Computed values

We ran GGA-PBEsol on rutile TiO2 ((100) film at -2% biaxial strain, space group Pnnm, the ideal rutile cell's axes) (remark: not checked against measurements) and found that its lattice constant a is 4.705 Å, its lattice constant b is 4.501 Å, its lattice constant c is 2.880 Å and its volume per formula unit is 30.50 Å³.
We ran RPBE on B2 IrAl and found that its lattice constant a is 3.0313 Å. Experimentally, it has a = 2.987 Å (B2, Ir-rich, nominal 49 at.% Al, powder metallurgy alloy, XRD).
We ran r²SCAN on polar orthorhombic HfO2 (space group 29) with cation-site Gd at 12.5% and compensating O vacancies on 3.12% of the O sublattice (zero external stress, random alloy modelled by one Hf28Gd4O62 SQS) (remark: not checked against measurements) and found that its lattice constant a is 5.274 Å, its lattice constant b is 5.077 Å and its lattice constant c is 5.133 Å.
When C15 LaRh2 (space group Fd-3m) is calculated with r²SCAN, the lattice constant a is 7.652 Å. Experiment gives it a = 7.646 Å (C15, X-ray diffraction).
We ran GGA-PBEsol on zinc blende GaN (variable-cell relaxation to zero stress) and found that its lattice constant a is 4.498 Å.
When cubic rocksalt (B1) GaN with 50% erbium substitution on the cation sublattice (zero external stress, random alloy modelled by one Ga24Er24N48 SQS) is calculated with LDA (remark: not checked against measurements), the lattice constant a is 4.574 Å.
We ran r²SCAN on BaAl2Si2 (space group Pnma) (c > a > b) and found that its lattice constant a is 10.148 Å, its lattice constant b is 4.236 Å and its lattice constant c is 10.896 Å. In experiments on it, a = 10.074, b = 4.226, c = 10.865 Å (10 K, diffraction, on the paper's own axes).
When Mg-substituted anatase TiO2 with 1 Mg on the Ti sublattice and 1 vacancy on the O sublattice per 12 f.u. (most stable of the configurations tested, unstressed, P1 space group, axes in the ideal anatase setting with a ≤ b) is calculated with r²SCAN+rVV10 (remark: not checked against measurements), the lattice constant a is 3.740 Å, the lattice constant b is 3.820 Å, the lattice constant c is 9.741 Å, the volume per formula unit is 34.80 Å³ and the largest deviation of a cell angle from 90° is 0.4 degrees.
We ran r²SCAN+rVV10 on wurtzite GaN doped with 16.7% Y on the cation sites ((0001) film, -1% biaxial strain, one Ga40Y8N48 SQS) (remark: not checked against measurements) and found that its lattice constant a is 3.252 Å and its lattice constant c is 5.289 Å.
We ran RPBE on LuPd2Sn (space group Fm-3m) and found that its lattice constant a is 6.792 Å. When it is measured, a = 6.645 Å (diffraction).
When perovskite SrTiO3 with 1 La and 1 Li both substituting for Sr per 8 formula units (lowest arrangement found, stress-free, space group Amm2, pseudocubic axes a ≤ b ≤ c) is calculated with LDA (remark: not checked against measurements), the lattice constant a is 3.816 Å, the lattice constant b is 3.865 Å, the lattice constant c is 3.865 Å, the volume per formula unit is 57.00 Å³, the mean bond angle at the anions that join octahedra is 166.0 degrees and the largest deviation of a cell angle from 90° is 0.6 degrees.
We ran GGA-PBEsol on Ca/Si co-substituted AlN in the layered hexagonal phase, kept flat, with cation-site fractions of 8.33% and 8.33%, respectively (epitaxially strained to the (0001) plane of the wurtzite phase at -1% biaxial strain, single Al40Ca4Si4N48 SQS) (remark: not checked against measurements) and found that its lattice constant a is 3.117 Å and its lattice constant c is 4.530 Å.
We ran GGA-PBEsol on zinc blende GaN with Sc on 45.8% of the cation sites (stress-free, one quasi-random Ga26Sc22N48 cell) and found that its lattice constant a is 4.658 Å.
We ran LDA on wurtzite AlN co-doped with Li (8.33% of cation sites) and Ta (8.33% of cation sites) (zero external stress, random alloy modelled by one Al40Li4Ta4N48 SQS) (remark: not checked against measurements) and found that its lattice constant a is 3.149 Å and its lattice constant c is 4.901 Å.
We ran r²SCAN on L12 Ni3Ge (space group Pm-3m) and found that its lattice constant a is 3.532 Å. As measured, it has a = 3.57 Å (ordered Cu3Au type).
When sphalerite-type ZnO with Cd occupying 33.3% of the cation sublattice (zero external stress, random alloy modelled by one Zn32Cd16O48 SQS) is calculated with r²SCAN+rVV10 (remark: not checked against measurements), the lattice constant a is 4.700 Å.
We ran LDA on Sc/F co-substituted anatase TiO2 with 1 Sc on the Ti sublattice and 1 F on the O sublattice per 16 f.u. (stress-free orthorhombic cell (Pmm2), most stable ordering examined, axes of the anatase prototype with a ≤ b) (remark: not checked against measurements) and found that its lattice constant a is 3.756 Å, its lattice constant b is 3.756 Å, its lattice constant c is 9.520 Å and its volume per formula unit is 33.58 Å³.
We ran GGA-PBEsol on Mg-Ti codoped zincblende Al0.67Sc0.33N with 8.33% and 8.33% of the cations replaced, respectively (zero external stress, random alloy modelled by one Al24Sc16Ti4Mg4N48 SQS) (remark: not checked against measurements) and found that its lattice constant a is 4.576 Å.
When ferroelectric Pca21-phase Hf0.5Zr0.5O2 with uncompensated V_O (3.12% of O sites) (zero external stress, random alloy modelled by one Hf16Zr16O62 SQS) is calculated with r²SCAN (remark: not checked against measurements), the lattice constant a is 5.261 Å, the lattice constant b is 5.052 Å and the lattice constant c is 5.060 Å.
We ran GGA-PBEsol on 1T-titanium ditelluride (space group P-3m1) (remark: without dispersion, so weakly bound layers or chains may lie too far apart; the lattice has imaginary phonons at 295 K in one or more functionals) and found that its lattice constant a is 3.699 Å and its lattice constant c is 6.436 Å. Experiment gives it a = 3.76, c = 6.52 Å (CdI2 type).
We ran r²SCAN on wurtzite AlN with La on 8.33% of the cation sites, with the dopants filling whole columns along c (stress-free, Al44La4N48 cell) (remark: not checked against measurements) and found that its lattice constant a is 3.173 Å and its lattice constant c is 5.108 Å.
We ran GGA-PBEsol on the perovskite modification of PbZrO3 (sp. gr. R3c, zero applied stress, pseudo-cubic basis with c ≥ b ≥ a) and found that its lattice constant a is 4.143 Å, its lattice constant b is 4.144 Å, its lattice constant c is 4.144 Å and its volume per formula unit is 71.15 Å³.
We ran r²SCAN+rVV10 on Pca2₁ Hf0.5Zr0.5O2 with 3.12% C on the cation sites (zero external stress, random alloy modelled by one Zr16Hf15CO64 SQS) (remark: not checked against measurements) and found that its lattice constant a is 5.250 Å, its lattice constant b is 5.045 Å and its lattice constant c is 5.067 Å.
We ran r²SCAN+rVV10 on zinc blende AlN with Ca on 4.17% of the cation sites and V on 2.08% of the cation sites (stress-free, one quasi-random Al45Ca2VN48 cell) (remark: not checked against measurements) and found that its lattice constant a is 4.403 Å.